Computed values

formula & symmetry & case & functional & volume [Å^3/atom] & expt. \\
\hline
NaCrTiO4 & P21/m & - & DFT-LDA & 11.2 & - \\
rhombohedral Cs3Mo2Cl9 & R3m & - & r2SCAN+U+rVV10 & 29.1 & Cs3Mo2Cl9 (P63/mmc): volume = 29.37 Å³/atom (diffraction) \\
SrRh2Si2 & I4/mmm & no spin & r2SCAN meta-GGA & 18.0 & - \\
tetragonal strontium hafnate & - & - & r2SCANh & 13.6 & - \\
La2GeBr2 & R-3m & - & r2SCAN+rVV10 & 33.4 & - \\
γ-indium sulfide & P-3m1 & - & r2SCAN meta-GGA & 23.6 & In2S3 (R-3c): volume = 21.83 Å³/atom (diffraction) \\
VCl3 & P-1 & - & r2SCAN+U+rVV10 & 23.1 & VCl3 (R-3): volume = 22.62 Å³/atom (diffraction) \\
scotlandite (lead sulfite) & - & - & HSE06 hybrid DFT & 15.0 & volume = 14.77 Å³/atom (diffraction) \\
Li2Y2MoO5 & P-1 & - & r2SCAN+U & 12.7 & - \\
TbRu3B2 & P6/mmm & - & GGA-PBE & 13.3 & volume = 13.12 Å³/atom (diffraction) \\
Sc2PtCu & Fm-3m & - & GGA-PBE & 17.6 & - \\
LiBaP7 & Ama2 & - & r2SCAN meta-GGA & 25.0 & - \\